Computed values

PtTaSe₄ in P2/m | optB88-vdW | computed electronic band gap 0.00 eV
Zr₂CaSrO₆ in P4/mmm | hybrid DFT (HSE06) | computed electronic band gap 4.83 eV
CdMg₃O₄ in Pm3̄m, -1.5% biaxial strain in (111), no Poisson relaxation | DFT (r2SCAN) | computed electronic band gap 1.92 eV
Pb₂ScPS₆ in Fm3̄m, at p = 4 GPa | DFT (PBEsol) | computed electronic band gap 0.00 eV
Cu₂AgNi in I4̄m2 | DFT-LDA | computed electronic band gap 0.00 eV
SnSi₃CGe₃ in Cm, +2% [100] uniaxial strain, lateral dimensions fixed | SCAN | computed electronic band gap 0.22 eV
zinc-blende BP in F-43m | hybrid DFT (HSE06) | computed electronic band gap 2.14 eV [measured: band gap 2.1 eV (zincblende, 300 K)]
2H-GaP | GW (G0W0@PBE) | computed electronic band gap 2.02 eV [measured: GaP (P63mc): band gap 2.19 eV (nanostructure, film, 10 K, photoluminescence excitation)]
TiSiO4 in Cmmm, +1.5% biaxial strain in the (010) plane | DFT (PBE) | computed electronic band gap 1.11 eV
WSTe, 2D slab | DFT (PBE) | computed electronic band gap 1.39 eV
tetragonal chalcocite (Cu₂S), uniaxial [110] strain of -1% | PBE0 | computed electronic band gap 2.42 eV [measured: unstrained Cu2S (P21/c): band gap 1.2 eV (indirect)]
orthorhombic GaLiSe₂ | DFT-LDA | computed electronic band gap 2.21 eV [measured: band gap 3.34 eV (single crystal, 298 K)]
ZrSiC2 in R3m, +1.6% uniaxial strain along [0001] | rSCAN | computed electronic band gap 1.18 eV
InYAl2N4 in Pm | DFT (PBE) | computed electronic band gap 1.09 eV
MoReTe4 in P-6m2, at 0.5 GPa | DFT (r2SCAN) | computed electronic band gap 0.00 eV
CaFCl in P63/mmc, +2% biaxial strain in the (11-20) plane | HSE06@PBE | computed electronic band gap 7.09 eV
LuScGa2O6 in P-3m1 | DFT (PBEsol) | computed electronic band gap 2.71 eV
MnPS₃, 2D slab, biaxially strained in plane by +0.75% | DFT (PBE) | computed electronic band gap 0.17 eV
Pb₂SeTe in R3̄m | vdW-DF | computed electronic band gap 0.95 eV [measured: PbSe0.5Te0.5 (alloy, Fm-3m): band gap 0.3 eV (300 K, optical gap)]
rock-salt CsF in Fm3̄m, (001) plane strained biaxially by +4.5% | GW (G0W0@PBEsol) | computed electronic band gap 7.98 eV [measured: unstrained CsF (Fm-3m): band gap 10.0 eV]
Al₂InP₃ in P3m1, lattice parameters set to InAl₂As₃ values | hybrid DFT (HSE06) | computed electronic band gap 1.80 eV
O1-NiO₂ in P3̄m1, (0001) plane strained biaxially by +0.75% | GW (G0W0@PBE) | computed electronic band gap 1.45 eV
wurtzite-derived MgGeN₂, uniaxial [010] strain of +1% | DFT (PBEsol) | computed electronic band gap 2.72 eV [measured: MgGeN2 (Pna21): band gap 4.28 eV (film, optical transmittance)]
AlSc₂N₃ in P3̄m1 | hybrid DFT (HSE06) | computed electronic band gap 1.47 eV
TiBaO₃ in Amm2, uniaxial [010] strain of +3% | SCAN | computed electronic band gap 2.84 eV [measured: unstrained TiBaO3 (perovskite, P4mm): band gap 3.22 eV]
3C-SiC in F4̄3m | SCAN | computed electronic band gap 1.71 eV [measured: band gap 2.39 eV (3C)]
GaScO₃ in I4/mcm | DFT (PBEsol) | computed electronic band gap 2.52 eV
dhcp Pd, (0001) plane strained biaxially by +2% | DFT (r2SCAN) | computed electronic band gap 0.00 eV [measured: unstrained Pd (phase not stated): band gap 0 eV (a metal, no gap)]
HfTaC2 in R-3m, +2.4% uniaxial strain along [1-100] | DFT (PBEsol) | computed electronic band gap 0.00 eV
Sc₂AlTiO₆ in R32 | DFT (PBE) | computed electronic band gap 0.37 eV
SnGeSi₄ in Imm2 | DFT-LDA | computed electronic band gap 0.20 eV
In₄TeSe₂S in P3m1 | PBE0@PBE | computed electronic band gap 1.43 eV